Crystal & Symmetry & Case & Theory & Remark & Result & experiment \\
\hline
Nd2Hf2O7 & Fd-3m & - & DFT-PBE & - & largest local magnetic moment (spin contribution) 2.892 μ_B & ordered moment 0.62 μB (pyrochlore, powder, for Nd, 0.1 K, neutron diffraction) \\
CaPbTi2O5Se & No. 38 & - & DFT-PBE & - & calculated bandgap 1.16 eV & - \\
PrMn4Al8 & I4/mmm & - & DFT-PBE & - & lattice constant a 8.938 Å; unit-cell edge length c 5.067 Å & a = 8.962, c = 5.143 Å (CeMn4Al8 type) \\
ordered MoS0.25Se1.75 & No. 8 & at a pressure of 1 GPa & PBE+D3(BJ) & doubtful & CBM effective mass 0.51 m_0 & - \\
high quartz (SiO2) & - & +2% (11-20) biaxial strain & hybrid DFT (HSE06) & - & calculated minimum vertical band gap 7.581 eV & unstrained SiO2 (P42/mnm): optical gap 8.75 eV (single crystal, 290 K, optical absorption threshold) \\
HfTi3VN5 & Cm & +2% biaxial strain in the (100) plane & DFT (r2SCAN) & - & first-shell Hf bond distance (max.) 2.223 Å; (100) out-of-plane strain -1.290 % & - \\
Ag2AuSn & No. 156 & - & DFT-PBEsol & - & ρ 11.70 g/cm3; average nearest-neighbor distance 2.885 Å; lattice constant a 3.031 Å; unit-cell edge length c 9.479 Å; average distance from the Au site to its 12 nearest neighbors 2.986 Å & - \\
Sc2PbSe4 & No. 62 & - & DFT-PBE & - & ρ 5.794 g/cm3; average nearest-neighbor distance 2.760 Å; lattice constant a 12.41 Å; unit-cell edge length b 3.941 Å; unit-cell edge length c 14.37 Å; average distance from the Se site to its 3 nearest neighbors 2.729 Å & Sc2PbSe4 (orthorhombic): density 5.9808 g/cm³ (calculated from lattice parameters, X-ray diffraction) \\
CsRbSn2I6 & No. 123 & - & DFT-PBE & - & ρ 4.056 g/cm3; average nearest-neighbor distance 3.401 Å; lattice constant a 6.293 Å; unit-cell edge length c 12.58 Å; average distance from the I site to its 2 nearest neighbors 3.146 Å & - \\
Ga3Al3P5As & No. 25 & - & HSE06@PBE & - & calculated bandgap 2.13 eV & - \\
Si2GeSn & P-4m2 & +2.4% biaxial strain in the (001) plane, other dimensions held & PET-OMat-S (machine-learned potential) & - & min. optical phonon freq. at Γ (imag. as negative) 85.11 1/cm & - \\
Ba2ZrSnS6 & No. 123 & - & DFT-PBEsol & - & mean atomic volume 24.9 Å3/atom & - \\